DFT-r2SCAN gives Co3Rh3Ru2 (space group P3m1) a net magnetic moment μ of 0.92 μ_B/atom.
DFT (LDA) predicts that AgCrO2 (space group C2/m) (-1.5% biaxial strain in the (010) plane) has a net magnetic moment μ of 0.00 μ_B/atom.
DFT-r2SCAN gives MnSe (space group Fm-3m) (P = 3 GPa) a net magnetic moment μ of 2.48 μ_B/atom.
DFT-r2SCAN gives CoZnO2 (space group P-4m2) a net magnetic moment μ of 0.00 μ_B/atom.
DFT-PBEsol gives Fe2LaSrO6 (space group P4/mmm) (+1% uniaxial deformation along [001]) a net magnetic moment μ of 0.63 μ_B/atom.
LDA+U gives Bi2MnSe4 (space group C2/m) (biaxially strained by -1.5% in the (001) plane) a net magnetic moment μ of 0.71 μ_B/atom.
DFT-PBE gives a sheet of VHfS2Se2 a net magnetic moment μ of 0.18 μ_B/atom.
PBE+U gives Fe17Eu2C3 (space group R-3m) a net magnetic moment μ of 0.96 μ_B/atom.
DFT-PBE predicts that RhSr2O4 (space group I4/mmm) has a net magnetic moment μ of 0.14 μ_B/atom.
PBE+D3(BJ) gives VMoSe4 (space group P-6m2) a net magnetic moment μ of 0.15 μ_B/atom.
DFT-PBE gives NiFe7 (space group Im-3m) (biaxially strained by -0.8% in the (111) plane) a net magnetic moment μ of 2.23 μ_B/atom.
DFT-r2SCAN gives CuVBr2F (space group P2/m) a net magnetic moment μ of 0.60 μ_B/atom.
DFT (LDA) predicts that MoMnN2 (space group P-6m2) has a net magnetic moment μ of 0.00 μ_B/atom.
PBE+U predicts that Co4FeSrO7 (space group Cmc2_1) has a net magnetic moment μ of 0.31 μ_B/atom.
DFT-PBEsol gives NiCo3Fe (space group Cm) (biaxially strained by -2.25% in the (001) plane, cell otherwise fixed) a net magnetic moment μ of 1.55 μ_B/atom.
PBE+D3(BJ) gives MnCl2 (space group P4_2/nmc) (remark: not the ground state) a net magnetic moment μ of 1.67 μ_B/atom.
LAK predicts that Pb2FeNbO6 (space group Pmm2) (spins alternating (001) planes) has a net magnetic moment μ of 0.00 μ_B/atom.
DFT-PBEsol predicts that MnCrSi2 (space group P2_1) (+3% uniaxial deformation along [010]) has a net magnetic moment μ of 0.51 μ_B/atom.
PBE+U gives FeLiK2O3 (space group Cmme) a net magnetic moment μ of 0.00 μ_B/atom.
DFT-PBE gives Al6Fe6Hf (space group Immm) a net magnetic moment μ of 0.75 μ_B/atom.
DFT-PBE predicts that CdMn3Te4 (space group R3m) (+2.4% biaxial strain in the (0001) plane) has a net magnetic moment μ of 1.88 μ_B/atom.
DFT-PBEsol gives VTiNb2Se8 (space group C2/m) (biaxially strained by +1.5% in the (001) plane) a net magnetic moment μ of 0.18 μ_B/atom.
MS2 predicts that Heusler Pd2MnSb has a net magnetic moment μ of 1.11 μ_B/atom. Measurements on it find a saturation moment per atom of 1.1 μB (powder).
DFT-PBE predicts that NiLu4Mg (space group F-43m) has a net magnetic moment μ of 0.00 μ_B/atom.
optB88-vdW predicts that MnTe (space group P6_3/mmc) (remark: doubtful: it relaxed to a cell whose proportions differ from the given one's by over 8%) has a net magnetic moment μ of 2.11 μ_B/atom.
DFT-PBEsol predicts that CrTi2HfN4 (space group Pmmm) (+1% biaxial strain in the (001) plane) has a net magnetic moment μ of 0.22 μ_B/atom.
vdW-DF-C09 predicts that CrSBr (space group Pmmn) has a net magnetic moment μ of 1.00 μ_B/atom. Experiment gives CrSBr (Pmmn) a saturation moment per atom of 0.9167 μB (orthorhombic layered van der Waals, single crystal, in a saturating field, magnetization).
DFT-PBEsol gives Ni3Co3Cu2 (space group R-3m) (P = 10 GPa) a net magnetic moment μ of 0.82 μ_B/atom.
DFT-r2SCAN predicts that Zn7Co2MgO10 (space group P3m1) has a net magnetic moment μ of 0.30 μ_B/atom.
DFT-PBEsol predicts that Co9Mo (space group P-6m2) (biaxially strained by +1.6% in the (0001) plane) has a net magnetic moment μ of 1.35 μ_B/atom.
PBE+D3(BJ) gives VSSe (space group P3m1) a net magnetic moment μ of 0.27 μ_B/atom.
DFT-PBEsol gives MgCo3O4 (space group P2/m) (-3.6% uniaxial strain along [010], other dimensions held) a net magnetic moment μ of 0.00 μ_B/atom.